formula; space group; case; lab value; theory; remark; result
Cu1 O1; P4_2/mmc; under biaxial strain of -3% in the (001) plane; -; DFT (PBEsol); -; "electronic DOS in a window of about ±0.2 eV centered on the Fermi energy 0.570 states/eV per atom; ⟨vF⟩ 2.936 10⁵ m/s"
Al1 Ca3 N3; P4/mmm; -; -; DFT (PBEsol); -; electronic DOS in a window of about ±0.2 eV centered on the Fermi energy 0.332 states/eV per atom
C3 Hf1 N1 Zr3; R3m; under biaxial strain of +0.8% in the (0001) plane; -; DFT (r2SCAN); -; "electronic DOS in a window of about ±0.2 eV centered on the Fermi energy 0.153 states/eV per atom; E(ε) − E(0) 2.602 meV per atom; average in-plane stress (tensile positive) 4.239 GPa"
B2 N1 Sb1; R3m; -; -; TPSS; -; "electronic DOS in a window of about ±0.2 eV centered on the Fermi energy 0.203 states/eV per atom; ⟨vF⟩ 4.968 10⁵ m/s"
Ge2 Ni2 Sr1; I4/mmm; at 3 GPa; -; DFT (PBE); -; electronic DOS in a window of about ±0.2 eV centered on the Fermi energy 0.650 states/eV per atom
Ag; R-3m; at 2 GPa; -; SCC-DFTB (tight binding); -; "electronic DOS in a window of about ±0.2 eV centered on the Fermi energy 0.345 states/eV per atom; ⟨vF⟩ 11.00 10⁵ m/s"
NiAs-type ScTe; -; under biaxial strain of +2% in the (0001) plane; -; DFT (PBE); -; "electronic DOS in a window of about ±0.2 eV centered on the Fermi energy 0.802 states/eV per atom; E(ε) − E(0) 3.405 meV per atom; average in-plane stress (tensile positive) 1.114 GPa"
C1 Hf4 N3; Cmmm; constrained to the Ti4CN3 lattice; -; DFT (PBEsol); -; electronic DOS in a window of about ±0.2 eV centered on the Fermi energy 0.205 states/eV per atom
Ge4 Si2 Ta3; C222; under uniaxial strain of +2% in the [001] direction, other dimensions fixed; -; DFT (PBEsol); -; "electronic DOS in a window of about ±0.2 eV centered on the Fermi energy 0.408 states/eV per atom; σ (uniaxial, tension positive) 8.208 GPa"
rock salt LaAs; -; -; -; DFT-LDA; doubtful; electronic DOS in a window of about ±0.2 eV centered on the Fermi energy 0.099 states/eV per atom
Fe1 Mn5 Sn2; Amm2; under biaxial strain of +2.4% in the (010) plane; -; DFT (r2SCAN); -; "electronic DOS in a window of about ±0.2 eV centered on the Fermi energy 0.832 states/eV per atom; electron spin polarization in an energy window around EF -33.00 %; largest on-site spin moment 3.224 Bohr magnetons"
Ni1 O1; F-43m; -; Ni1 O1 (rocksalt (cubic), antiferromagnetic, Fm-3m): ordered moment = 1.77 μB (for Ni); rSCAN; -; "electronic DOS in a window of about ±0.2 eV centered on the Fermi energy 0.737 states/eV per atom; ⟨vF⟩ 2.038 10⁵ m/s; electron spin polarization in an energy window around EF -99.98 %; largest on-site spin moment 1.629 Bohr magnetons"
Hf4 Ta3; Imm2; at 12 GPa; -; AM05; -; electronic DOS in a window of about ±0.2 eV centered on the Fermi energy 1.169 states/eV per atom
HfSnSe4; P4/mmm; at 4 GPa; -; DFT-LDA; -; electronic DOS in a window of about ±0.2 eV centered on the Fermi energy 0.535 states/eV per atom
Ge3 Ni2 Pd2 Si1; Pm; under biaxial strain of -1% in the (001) plane; -; DFT (PBE); -; "electronic DOS in a window of about ±0.2 eV centered on the Fermi energy 0.336 states/eV per atom; E(ε) − E(0) 1.962 meV per atom; average in-plane stress (tensile positive) -1.914 GPa"
Se; Pmc21; at 4.5 GPa; -; PW91; -; "electronic DOS in a window of about ±0.2 eV centered on the Fermi energy 0.451 states/eV per atom; ⟨vF⟩ 11.99 10⁵ m/s"
Pd1 Pt1 Si2; Pmc2_1; -; -; DFT (PBEsol); -; electronic DOS in a window of about ±0.2 eV centered on the Fermi energy 0.253 states/eV per atom
C1 Cr1 Mo1 N1; R3m; -; -; SCAN; doubtful; "electronic DOS in a window of about ±0.2 eV centered on the Fermi energy 0.363 states/eV per atom; ⟨vF⟩ 3.408 10⁵ m/s; electron spin polarization in an energy window around EF -16.65 %; largest on-site spin moment 2.010 Bohr magnetons"
L12 Pt3Zn; Pm-3m; -; -; PW91; -; "electronic DOS in a window of about ±0.2 eV centered on the Fermi energy 0.849 states/eV per atom; ⟨vF⟩ 4.500 10⁵ m/s"
Be1 Cd1 F1 N1; P3m1; at 5 GPa; -; DFT (PBEsol); -; "electronic DOS in a window of about ±0.2 eV centered on the Fermi energy 0.210 states/eV per atom; ⟨vF⟩ 1.975 10⁵ m/s"
rock salt AlAs; -; +3% biaxial (001) strain at constant perpendicular cell length; -; DFT (PBEsol); -; "electronic DOS in a window of about ±0.2 eV centered on the Fermi energy 0.430 states/eV per atom; ⟨vF⟩ 7.263 10⁵ m/s; E(ε) − E(0) 20.94 meV per atom; average in-plane stress (tensile positive) 5.594 GPa"
Au3 Pd1 Sn4; P2/m; -; -; WC; -; electronic DOS in a window of about ±0.2 eV centered on the Fermi energy 0.342 states/eV per atom
Ag2 Ni1 Sn1; P4/nmm; -; -; optB86b-vdW; -; electronic DOS in a window of about ±0.2 eV centered on the Fermi energy 0.439 states/eV per atom
C1 Si1; I-4m2; -; -; DFT (PBE); doubtful; electronic DOS in a window of about ±0.2 eV centered on the Fermi energy 0.208 states/eV per atom
WN; P63mc; -; -; DFT (r2SCAN); -; "electronic DOS in a window of about ±0.2 eV centered on the Fermi energy 0.677 states/eV per atom; ⟨vF⟩ 3.710 10⁵ m/s"
Al2 Cu1 Ir1 Sc4; R-3m; under biaxial strain of +1% in the (0001) plane; -; DFT (PBE); -; "electronic DOS in a window of about ±0.2 eV centered on the Fermi energy 0.607 states/eV per atom; E(ε) − E(0) 2.312 meV per atom; average in-plane stress (tensile positive) 2.072 GPa"
Fe1 Na1 Sn1; P6_3/mmc; -; -; DFT (PBE); not the ground state; "electronic DOS in a window of about ±0.2 eV centered on the Fermi energy 1.206 states/eV per atom; electron spin polarization in an energy window around EF -70.83 %; largest on-site spin moment 2.588 Bohr magnetons"
Co1 Se1; P6_3/mmc; -; -; DFT (PBE); -; "electronic DOS in a window of about ±0.2 eV centered on the Fermi energy 0.968 states/eV per atom; ⟨vF⟩ 3.259 10⁵ m/s; electron spin polarization in an energy window around EF 3.21 %"
Ag3 Au1 In2; P-6m2; -; -; DFT (PBEsol); -; electronic DOS in a window of about ±0.2 eV centered on the Fermi energy 0.228 states/eV per atom
C1 Si3 Sn2; P3m1; -; -; rev-vdW-DF2; -; electronic DOS in a window of about ±0.2 eV centered on the Fermi energy 0.144 states/eV per atom
Sb1 Se5 Ta1; I4mm; -; -; DFT (PBEsol); -; electronic DOS in a window of about ±0.2 eV centered on the Fermi energy 0.458 states/eV per atom
Ca3Hf3Cd2C2; P-4m2; +1.5% biaxial strain in the (001) plane; -; DFT (PBEsol); doubtful: the average over energy may be far from the value at the Fermi level itself, and can even change the other way; electronic DOS in a window of about ±0.2 eV centered on the Fermi energy 0.866 states/eV per atom